Calculated properties

| formula | symmetry | case | lab value | method | result |
|---|---|---|---|---|---|
| B2NP | #115 | under 4 GPa pressure | - | DFT-LDA | computed smallest direct gap 0.309 eV |
| Rh3Sn | #194 | - | - | GGA-PBEsol | average DOS within approximately ±0.2 eV of the Fermi level 0.827 states/eV per atom |
| TiS3 | #63 | (010) biaxial strain, ε = -0.75% | unstrained TiS3 (P21/m): band gap 1.0 eV | HSEsol | computed smallest direct gap 0.908 eV |
| MgTe | R-3m | -1% uniaxial strain along [11-20] | - | r2SCAN+D3(BJ) | frequency of the lowest Γ-point optical mode (negative values denote imaginary frequencies) 62.44 cm-1; direction-averaged lattice contribution to the thermal conductivity at 300 K 7.234 W/(m K); lattice thermal conductivity perpendicular to the c axis at 300 K 10.05 W/(m K); c-axis component of the lattice thermal conductivity tensor at 300 K 1.609 W/(m K); average lattice thermal conductivity of the isotopically pure crystal at 300 K 7.451 W/(m K) |